Calculated properties

formula; space group; system; theory; remark; calculated band gap [eV]; measured
FeAl3La4C4N4; I-42m; -; HSE06 hybrid DFT; -; 0.00; -
Mg2YGa4; C2/c; (100) surface, 8.1 Å film; HSE06 hybrid DFT; -; 0.00; -
cadmium tin sulfide (CdSn5S6); C2/m; -; GW (G0W0@r²SCAN); -; 0.45; -
intermetallic Pd8CuIn2; -; film with its surfaces parallel to the (100) planes, about 13 Å thick, orientation given in the ordered crystal's axes, with tin in place of the outermost indium; HSE03; -; 0.00; -
WMoS4; Cm; sheet, 1 layer; GW (G0W0@r²SCAN); -; 2.71; WMoS4 (alloy, P63/mmc): optical gap = 1.87 eV (1 layer, reflectance contrast at room temperature)
Sc2HfIn3; P4/mmm; (101) surface, 9.2 Å film; HSE12s; -; 0.00; -
intermetallic Sr2Ag; -; film with its surfaces parallel to the (101) planes, roughly 10 angstroms thick; DFT (PBEsol); -; 0.00; -
intermetallic AuGa(100) slab; Pnma; 12.1 Å thick film; PBEsol+D3; -; 0.00; bulk AuGa (B31, Pnma): band gap = 0 eV (a metal, no gap)
barium lead strontium oxide (Ba2PbSrO4); Cmmm; -; MN12-SX; -; 3.48; -
intermetallic ScPd4Au5(001) slab; P-1; 6.1 Å thick film; DFT (PBEsol); -; 0.00; -
Eu2O2S; P-3m1; (11-20) surface, 5.8 Å film; HSE06 hybrid DFT; doubtful; 1.33; -
radium calcium antimonide (RaCa2Sb2); P-3m1; (11-20) slab, 10.3 Å thick film; HISS+SOC; -; 1.71; -
magnesium tin oxide (MgSnO2); Ama2; (100) slab, 14.5 Å thick film; HSE06 hybrid DFT; -; 2.81; -
intermetallic AgIn6Bi; P4/mmm; -; GAM; -; 0.00; -
SnGeSe2Te2; P1; -; evGW0@PBEsol; -; 0.94; -
zirconium fluoride (ZrF4); Ccce; free-standing 2D crystal, 1-layer-thick film; r²SCAN+D3(BJ)-ATM; -; 6.32; -
lithium titanium telluride (LiTiTe2); P-3m1; (10-10) slab, 10.1 Å thick film; HSE06 hybrid DFT; doubtful; 0.90; -
hafnium sulfide (HfS2); R-3m; free-standing 2D crystal, 1-layer-thick film; r²SCAN+D3(BJ); -; 1.65; HfS2 (P-3m1): band gap = 1.96 eV (n-type)
intermetallic Ru2Co(11-20) slab; P-6m2; 5.3 Å thick film; BLYP; -; 0.00; -
HgZn2Se3; Cc; (010) surface, 6.2 Å film; DFT (PBEsol); -; 1.39; -
Mn2ZnC; R3m; (11-20) surface, 7.0 Å film; HSE06 hybrid DFT; -; 0.00; -
TaTcIrAl; F-43m; (110) surface, 8.7 Å film; HSE12s; -; 0.00; -
potassium plutonium chloride (K2PuCl6); C2/m; (001) slab, 12.0 Å thick film; LDA+U; -; 1.86; -
intermetallic La2PtGa; P2_1/m; -; HSE06 hybrid DFT; -; 0.00; -
radium gold oxide (Ra2AuO3); -; film with its surfaces parallel to the (001) planes, about 13 Å thick, orientation given in the ordered crystal's axes, with calcium in place of the outermost radium; HSE06 hybrid DFT; -; 0.00; -
NaCl-type USb; -; -; r2SCAN meta-GGA; -; 0.00; band gap = 0 eV (NaCl type, metallic, no gap)
strontium cobalt antimonide (SrCo2Sb2); I4/mmm; (101) slab, 12.0 Å thick film; BEEF-vdW; -; 0.00; -
intermetallic SrAu4ZnIn(100) slab; I-4m2; 3.5 Å thick film; HSE06 hybrid DFT; -; 0.00; -
intermetallic YZnSn2(100) slab; P4/nmm; 8.6 Å thick film; HSE06 hybrid DFT; -; 0.00; -
Y3Rh2Sn; -; (101) film, about 10 Å thick (on the ordered crystal's own axes); HSEsol; -; 0.00; -
MgYPdAg; F-43m; (110) surface, 12.0 Å film; DFT (PBEsol); -; 0.00; -
intermetallic PtAu3; R-3m; -; v2-sregTM; -; 0.00; -